Simulation summary

Task: estimate the AM05 result for Nb2Si3C5 (R3m).
Answer: density of states within about 0.2 eV of the Fermi level 0.376 states/eV per atom

Task: estimate the DFT-PBE result for Co1 Fe1 Mn2 P2 (Pmc2_1, No. 26).
Answer: magnetic moment 0.95 μB per atom

Q: What does HSE06@PBE give for ordered Sn0.5Ge0.5S (Pmn2_1, No. 31) ([001]–[010] shear strain: +4.5%)?
A: The calculated band gap is 1.13 eV.

Task: estimate the RPBE result for HfTaNb2N4 (P2/m) (at 10 GPa).
Answer: calculated band gap 0.00 eV

Task: estimate the DFT-PBE result for ordered Hf0.5Zr0.5Ge (Pmmn, No. 59).
Answer: volume 19.2 Å³ per atom

Q: What does rev-vdW-DF2 give for Cl8 N1 W2 (P-1, No. 2) ((001) plane strained biaxially by +2%)?
A: The energy relative to the unstrained cell is 0.657 meV/atom and the mean in-plane stress, positive in tension is 0.391 GPa.

Q: What does revTPSS give for B4 Fe7 Mn1 (Cmm2, No. 35) ((001) plane strained biaxially by +2.4%)?
A: The volume is 9.1 Å³ per atom.

Q: What does DFT-r2SCAN give for Y2Sc3BN6 (P3m1) (remark: doubtful: it includes the strain energy of another functional's geometry)?
A: The formation energy is -1.39 eV per atom.

Task: estimate the HSE06@PBE result for Al1 In1 O3 (R3c, No. 161) ((0001) plane strained biaxially by -2%).
Answer: calculated smallest direct gap 3.989 eV

Q: What does DFT-PBEsol give for Sc3InN4 (Fmmm)?
A: The density is 5.491 g/cm³, the mean distance to the nearest neighbour is 2.229 Å, the lattice constant a is 6.369 Å, the lattice constant b is 9.079 Å and the lattice constant c is 12.79 Å.

Task: estimate the PET-OMat-S (machine-learned potential) result for As1 Ga3 P1 Sb1 (Imm2, No. 44).
Answer: shear modulus (Hill average) 35.12 GPa, Young's modulus (Hill average) 87.40 GPa, Poisson's ratio (Hill average) 0.244, Vickers hardness (empirical estimate) 5.303 GPa, longitudinal speed of sound in a polycrystal 4.611 km/s and transverse speed of sound in a polycrystal 2.682 km/s

Q: What does DFT-PBE give for ordered PbHf0.5Ti0.5O3 (I4/m, No. 87) ((001) plane strained biaxially by +0.8%)?
A: The calculated band gap is 2.16 eV.

Task: estimate the optB88-vdW result for ScInN2 (P3m1) (remark: doubtful).
Answer: hole mass (harmonic mean over directions) 0.534 m_e

Q: What does DFT-PBE give for In3GaP4 (P-43m) (+1.2% biaxial strain in the (111) plane)?
A: The hole mass (harmonic mean over directions) is 0.114 m_e, the energy relative to the unstrained cell is 2.971 meV/atom and the mean in-plane stress, positive in tension is 1.590 GPa.

Task: estimate the GFN1-xTB (tight binding) result for ordered MoSeTe0.25S0.75 (Cm, No. 8).
Answer: calculated band gap 1.13 eV

Task: estimate the DFT-r2SCAN result for In3Al5N8 (Pm) (on the lattice of Ga3Al5N8).
Answer: lowest optical phonon at the zone centre (negative if imaginary) 68.76 cm⁻¹, mean electronic relative permittivity 4.872 and long-wavelength refractive index (mean over directions) 2.207

Q: What does DFT-r2SCAN give for Al2 Ga5 Ge1 (P3m1, No. 156)?
A: The formation energy is 0.17 eV per atom.

Task: estimate the DFT-PBEsol result for Ge1 Si5 (P3m1, No. 156).
Answer: lattice constant a 3.868 Å, lattice constant c 9.468 Å, density 2.884 g/cm³, mean distance to the nearest neighbour 2.358 Å, shortest distance from Ge to its first shell of neighbours 2.379 Å and longest distance from Ge to its first shell of neighbours 2.400 Å

Task: estimate the DFT-PBEsol result for Hf1 N1 Ti1 (Pmn2_1, No. 31).
Answer: density of states within about 0.2 eV of the Fermi level 0.455 states/eV per atom

Task: estimate the DFT-PBE result for ordered In0.25Al0.75N (Pm, No. 6).
Answer: static dielectric constant 9.9

Task: estimate the rigid-ion Morse (force field) result for SnGeSi2O8 (Pm) (+1% biaxial strain in the (010) plane).
Answer: energy relative to the unstrained cell 2.618 meV/atom and mean in-plane stress, positive in tension 4.321 GPa

Q: What does SevenNet-0 (machine-learned potential) give for Ta2Nb4C3 (Cm)?
A: The formation energy is -0.57 eV per atom.

Task: estimate the DFT-PBE result for Cr4 Sb4 Tl13 (I-4m2, No. 119).
Answer: formation energy 0.17 eV per atom

Task: estimate the DFT-PBEsol result for C3 Ge1 Si2 (P6_3mc, No. 186) (remark: doubtful: it includes the strain energy of another functional's geometry).
Answer: formation energy -0.03 eV per atom

Q: What does DFT-PBE give for Ga3 N2 P1 (P3m1, No. 156)?
A: The density of states within about 0.4 eV of the Fermi level is 0.052 states/eV per atom.

Q: What does DFT-PBEsol give for Ag3 Cu5 O4 (Cm, No. 8) ([001] axis strained uniaxially by +1.6%)?
A: The energy relative to the unstrained cell is 0.220 meV/atom and the uniaxial stress, positive in tension is 0.324 GPa.

Task: estimate the PBE+D3 result for PbSnO2 (P4mm) (-1% uniaxial strain along [001]).
Answer: electron effective mass 0.27 electron masses

Task: estimate the DFT-PBEsol result for Co1 Fe1 Ni2 (Pmma, No. 51) ((001) plane strained biaxially by -0.8%).
Answer: magnetic moment 1.34 μB per atom

Q: What does DFT-PBEsol give for Ge1 Hf1 N8 Si4 (I-4, No. 82) ([001] axis strained uniaxially by +1%)?
A: The mean transverse strain is -0.333 %.

Q: What does DFT-PBEsol give for Ru3 Si3 V1 Zr2 (Amm2, No. 38) ([001] axis strained uniaxially by +4.5%) (remark: doubtful)?
A: The largest spin moment on one atom is 0.137 μB.

Q: What does GW (G₀W₀@PBE) give for wurtzite AlN (P63mc) (+1.6% biaxial strain in the (10-10) plane, other dimensions held)?
A: The calculated band gap is 5.81 eV.
Experimentally, unstrained AlN (P63mc) has a band gap of 6.19 eV (7 K).

Q: What does PET-OMat-S (machine-learned potential) give for Hg4S2SeTe (P3m1) (-3% biaxial strain in the (11-20) plane, other dimensions held)?
A: The energy relative to the unstrained cell is 17.28 meV/atom and the mean in-plane stress, positive in tension is -3.189 GPa.